CdCu2 (I4/mmm)
functional: GGA-PBE
V/N: 14.8 Å3/atom

Ga$_5$AlSb$_6$ (Cm, No. 8)
functional: PET-OMat-S (machine-learned potential)
V/N: 30.1 Å3/atom

cobalt (Co) (Fm$\bar{3}$m, No. 225)
functional: LDA
remark: doubtful
V/N: 9.6 Å3/atom
expt.: volume = 11.13 Å³/atom (291 K, diffraction)

W$_4$CoP (P4/mcc, No. 124)
functional: MACE-MPA-0 (machine-learned potential)
V/N: 13.7 Å3/atom

SnSi$_3$ (R3m, No. 160)
functional: LDA
V/N: 22.6 Å3/atom

AlB$_5$N$_6$ (Amm2, No. 38)
functional: PBE+D3(BJ)
V/N: 9.8 Å3/atom

LuLaIr$_6$B$_4$ (P6/mmm, No. 191), -1.5% strain applied along the [0001] axis
functional: PET-OMat-S (machine-learned potential)
V/N: 13.7 Å3/atom

ScSr$_2$VO$_6$ (P4/mmm, No. 123)
functional: CHGNet 0.3.0 (machine-learned potential)
V/N: 12.8 Å3/atom

demicheleite-(Cl) (bismuth sulfide chloride), -1.5% biaxial strain parallel to (001)
functional: LDA
V/N: 23.5 Å3/atom
expt.: unstrained BiSCl (Pnma): volume = 25.79 Å³/atom (diffraction)

BaZrGe$_2$O$_7$ (Imma, No. 74)
functional: GGA-PBEsol
V/N: 11.7 Å3/atom

ZrHf$_3$Si$_4$ (Pmm2, No. 25), at p = 12 GPa
functional: MACE-MPA-0 (machine-learned potential)
V/N: 16.2 Å3/atom

Na$_2$Au (I4/mcm, No. 140)
functional: MACE-MPA-0 (machine-learned potential)
V/N: 26.0 Å3/atom
expt.: volume = 25.31 Å³/atom (diffraction)

PdAg (P-6m2)
functional: PET-OMat-S (machine-learned potential)
V/N: 16.4 Å3/atom

Nb$_2$CoCuSn$_2$ (P3m1, No. 156), +4.5% strain applied along the [1$\bar{1}$00] axis
functional: GGA-PBE
V/N: 17.2 Å3/atom

In$_3$Al$_2$N$_2$Sb$_3$ (Imm2, No. 44)
functional: GGA-PBE
V/N: 23.8 Å3/atom

VTiTe4 (P2/m)
functional: rVV10
V/N: 27.2 Å3/atom